Calculated properties

Calculations on WSe3 (tungsten selenide) (#113) with PBE+D3(BJ) yield a mean atomic volume of 29.4 Å^3/atom.

With rev-vdW-DF2, we obtain for half-Heusler ScAuSn a mean atomic volume of 22.9 Å^3/atom. As measured, it has a volume of 22.04 Å³/atom (diffraction).

With Stillinger-Weber (force field), we obtain for ordered Cd0.5Zn0.5S0.75Te0.25 (#156) a mean atomic volume of 24.0 Å^3/atom.

Calculations on Ni2GeSi (Pmn21) (-1.5% uniaxial strain along [100]) with PBE yield a mean atomic volume of 13.0 Å^3/atom.

With r2SCAN, we obtain for ordered K0.4Na0.6Cl (#139) a mean atomic volume of 26.1 Å^3/atom.

Calculations on NbAg intermetallic (#194) with PBEsol yield a mean atomic volume of 19.7 Å^3/atom.

Calculations on zinc-blende CdS (#216) (-3% uniaxial strain along [001]) with Stillinger-Weber (force field) yield a mean atomic volume of 24.5 Å^3/atom. Measurements on unstrained CdS (F-43m) find a volume of 24.81 Å³/atom (diffraction).

Calculations on SrAu2Se4 (strontium gold selenide) (#88) with LDA yield a mean atomic volume of 24.2 Å^3/atom.

Calculations on In8N5P3 (#156) (-3% biaxial strain in the (0001) plane) with PET-OMat-S+D3(BJ) (machine-learned potential) yield a mean atomic volume of 18.4 Å^3/atom.

With r2SCAN, we obtain for K2TiMoO6 (potassium titanium molybdenum oxide) (#123) (at 10 GPa) a mean atomic volume of 11.5 Å^3/atom.

With PBEsol, we obtain for CaHoPd2 intermetallic (#225) (remark: not the ground state) a mean atomic volume of 20.7 Å^3/atom.

Calculations on As8Se3S (P3m1) with PBE+D3(BJ) yield a mean atomic volume of 20.9 Å^3/atom.